DFT (LDA) gives Ca₆GeO₂Si (Imm2) (remark: doubtful: the gap is so narrow that the bands may be crossed or inverted) a calculated band gap of 0.1 eV. Experiment gives Ca6GeO2Si (alloy, Pnma) a band gap of 0.84 eV (diffuse reflectance).
SCAN predicts that BiIn₂P (P3m1) has a density of states within about 0.2 eV of the Fermi level of 0.123 states/eV per atom.
CHGNet 0.3.0 (machine-learned potential) gives high quartz (O₂Si) (at 6 GPa) a volume of 13 Å³/atom. When O2Si (P6222) at ambient pressure is measured, the volume is 13.23 Å³/atom (diffraction).
DFT-PBEsol gives Cd₂Fe₃Mn₃ (P-6m2) a magnetic moment of 1.0 μB/atom.
PET-OMat-S (machine-learned potential) predicts that Ga4PAs3 (Pc) (+2% biaxial strain in the (010) plane) has an energy relative to the unstrained cell of 7.972 meV/atom and a mean in-plane stress, positive in tension of 2.663 GPa.
rev-vdW-DF2 gives MgO₂Sn (P4mm) an electron effective mass of 0.64 m_e.
LAK predicts that NbO₄Y (Cmmm) has a volume of 14 Å³/atom. Measurements on NbO4Y (C2/c) find a volume of 12.22 Å³/atom (diffraction).
RPBE+D3 predicts that Al₂Cu₆GaIn₃O₁₂ (P-31m) has a calculated smallest direct gap of 0.671 eV.
DFT (r2SCAN) predicts that Mg₂O₆SiSn (R3) has a shear modulus (Hill average) of 103.0 GPa, a Young's modulus (Hill average) of 258.6 GPa, an elastic constant C11 of 374.0 GPa, an elastic constant C12 of 142.8 GPa and an elastic constant C13 of 76.98 GPa.
vdW-DF-cx predicts that Nb₂O₁₀TaV (Cm) (at 2.5 GPa) (remark: doubtful: the cells may differ in a second way, such as a distortion that only some of them made, so their differences needn't come from the stated change) has an electron effective mass of 0.66 m_e.
optB88-vdW gives As₂GaIn₂Sb (P-3m1) (-2.4% biaxial strain in the (0001) plane, other dimensions held) a density of states within about 0.2 eV of the Fermi level of 0.468 states/eV per atom.
DFT-PBE predicts that GeO₃Ti (Amm2) has a volume of 13 Å³/atom.
PET-MAD-S 1.6+D3(BJ) (machine-learned potential) predicts that InN₄ScY₂ (R-3m) (+3% biaxial strain in the (10-10) plane) has an energy relative to the unstrained cell of 25.52 meV/atom and a mean in-plane stress, positive in tension of 9.782 GPa.
DFT-PBEsol gives ScAl3C3 (P63/mmc) (+0.5% uniaxial strain along [0001]) a lattice constant a of 3.342 Å, a lattice constant c of 16.73 Å, a density of 3.324 g/cm³, a mean distance to the nearest neighbour of 2.062 Å, a shortest distance from C to its first shell of neighbours of 1.930 Å and a longest distance from C to its first shell of neighbours of 2.058 Å. When unstrained ScAl3C3 (P63/mmc) is measured, a = 3.355, c = 16.776 Å.
DFT-PBEsol predicts that AgAl (P6₃/mmc) has a resistivity times mean free path, ρλ (in the basal plane) of 9.380 10⁻¹⁶ Ω m² and a resistivity times mean free path, ρλ (along c) of 11.10 10⁻¹⁶ Ω m².
DFT (r2SCAN) gives hcp Rh (P63/mmc) (at 4.5 GPa) (remark: without LO-TO splitting) a highest zone-center phonon of 256 cm-1.